Simulation summary

YHfSb in P4/nmm
functional: DFT-r2SCAN
density: 8.612 g/cm³
mean distance to the nearest neighbour: 3.057 Å
lattice constant a: 4.288 Å
lattice constant c: 8.162 Å
mean distance from the Hf site to its 8 nearest neighbours: 3.030 Å

Fe$_{7}$Co$_{5}$MnNi in P4mm
functional: DFT-PBEsol
remark: doubtful
density of states within about 0.4 eV of the Fermi level: 1.053 states/eV per atom
spin polarisation near the Fermi level: -42.48 %

ScTaRu in Pmmm, constrained to the HfScRu lattice
functional: DFT-r2SCAN
density of states within about 0.4 eV of the Fermi level: 0.740 states/eV per atom

SrMoO4 in I41/amd
functional: r²SCAN+rVV10
volume: 16.6 Å³ per atom
measured: SrMoO4 (I41/a): volume = 14.59 Å³/atom (diffraction)

TiSe$_{5}$ in Cmcm, (010) biaxial strain, ε = -1.2%
functional: PET-MAD-S 1.6+D3(BJ) (machine-learned potential)
volume: 23.7 Å³ per atom

KTl$_{2}$TaSe$_{4}$ in I$\bar{4}$2m, constrained to the RbTl$_{2}$TaSe$_{4}$ lattice
functional: GAM
elastic constant C44: 2.13 GPa

Ni$_{6}$Pd$_{2}$Sn$_{3}$Sb in Pmm2, uniaxially strained by +0.5% along [001]
functional: DFT-PBEsol
volume: 15.9 Å³ per atom

Co2PtPd8 in C2/m
functional: EAM (force field)
volume: 14.1 Å³ per atom

W5Ge3 in I4/mcm, +3% shear strain between [100] and [001]
functional: CHGNet 0.3.0 (machine-learned potential)
energy relative to the unstrained cell: 1.243 meV/atom
shear stress: 0.916 GPa

Ca$_{3}$MgS$_{4}$ in Cmmm
functional: DFT-PBEsol
formation energy: -2.00 eV per atom

Mo$_{3}$Co$_{3}$Ag$_{2}$ in Pmm2
functional: AM05
remark: doubtful: it includes the strain energy of another functional's geometry
formation energy: 0.50 eV per atom

PdSnS$_{2}$Te in C2/m
functional: DFT-HSE06
theoretical smallest direct gap: 1.853 eV